Calculated properties

Within hybrid DFT (HSE06), Cu2Ga2GeSiS8 (P1) is found to have a calculated smallest direct gap of 3.14 eV, a calculated band gap including spin-orbit coupling of 3.09 eV, a calculated density of 3.58 g/cm^3 and an E_compound − E_competing phases of 28 meV/atom.
Within r2SCAN+rVV10, a Li2 O6 Si1 Te1(0001) slab (#146) is found to have a surface energy per unit area of 0.44 J/m².
Ba31 N1 O31 Sc1 (#99) was studied in r2SCAN0, where its calculated energy gap equals 3.24 eV.
As5 S1 Sc5 Sr1 (#123) was studied in DFT (r2SCAN), where its net magnetic moment μ equals 0.00 μ_B/atom.
Within the study of adsorption in HSE06+D4 (starting from r2SCAN+rVV10's structures), a S17 W9(001) slab (#12) (slab: large) is found to have an E_ads of CO (HSE06+D4) of -0.93 eV.
Within DFT (r2SCAN), a Cu1 Lu3 S7 Si1(10-10) slab (#173) (remark: perhaps lowered by a distortion) is found to have a surface energy per unit area of 0.69 J/m².
Br1 Cd1 Cl2 K1 (#62) (spin polarization neglected) was studied in r2SCAN+rVV10, where its cell volume per atom equals 27.3 Å3/atom.
Ba2 C19 Mg7 Sc8 Zr16 (#166) was studied in DFT (r2SCAN), where its surface energy of the most stable facet and termination equals 0.39 J/m² and its work function Φ for the most stable facet and termination equals 2.41 eV.
Pt1 Rh1 Sb2 (#187) was studied in DFT (r2SCAN), where its net magnetic moment μ equals 0.00 μ_B/atom.
Within r2SCAN+rVV10, B3 Cd2 Ti2 (#63) is found to have an E_f of -0.67 eV/atom.
Al1 B8 V2 (#12) was studied in DFT (r2SCAN), where its calculated energy gap equals 0.00 eV.
Within r2SCAN+rVV10, In2AsO4I (P-1) is found to have a cell volume per atom of 19.0 Å3/atom.
a Mg13 S12 Te1(001) slab (#12) was studied in DFT (r2SCAN), where its surface energy per unit area equals 0.36 J/m².
Ga1 Mo6 N2 Zn3 (#155) was studied in DFT (r2SCAN), where its shear modulus of elasticity equals 102 GPa and its elastic modulus (E) equals 268 GPa.
Within DFT (r2SCAN), La1 Mn1 Nb15 O48 Sr7 (#1) (remark: the magnetic order is undecided) is found to have a highest magnetic moment on any atom of 2.45 μ_B, a μ_0M_s of 0.04 T and an energy gain of the FM state over the most stable alternative spin configuration of 0.0 meV per magnetic atom.
Experiment gives Au1 Ti1 (Pm-3m) a volume of 17.23 Å³/atom (diffraction). Within DFT (r2SCAN), Au1 Ti1 (#129) is found to have a cell volume per atom of 17.0 Å3/atom.
Cr2 Ge3 O12 (#14) was studied in r2SCAN+rVV10, where its E_f equals -1.72 eV/atom.
Within DFT (PBEsol), Au1 N1 Ta1 Ti1 (#164) is found to have a B_0 of 215 GPa.
Within DFT (r2SCAN), a Co1 Si2 Y1(110) slab (#63) (spin polarization neglected) is found to have a vacuum work function of 3.26 eV.
Within r2SCAN+rVV10, the (011) surface of LiInSe2 (Pna21) is found to have a surface energy per unit area of 0.57 J/m².
Within DFT (r2SCAN), Mn2 Pb1 Pd3 (#129) is found to have an E_f of -0.39 eV/atom.
Mn2CrSbO6 (R32) was studied in r2SCAN+U, where its shear modulus of elasticity equals 66 GPa and its elastic modulus (E) equals 176 GPa.
Ge1 Na2 O3 (#36) was studied in HISS, where its calculated bandgap energy E_g from HISS equals 5.93 eV and its calculated excess of the smallest direct bandgap over the fundamental bandgap at the HISS level equals 0.22 eV.
In experiments on Ag2 Ge1 Hg1 S4 (orthorhombic), the density is 5.629 g/cm³ (calculated from X-ray cell). Ag2 Ge1 Hg1 S4 (#121) was studied in DFT (r2SCAN), where its calculated density equals 5.53 g/cm^3, its E_compound − E_competing phases equals 11 meV/atom and its atomisation energy per atom equals 3.01 eV/atom.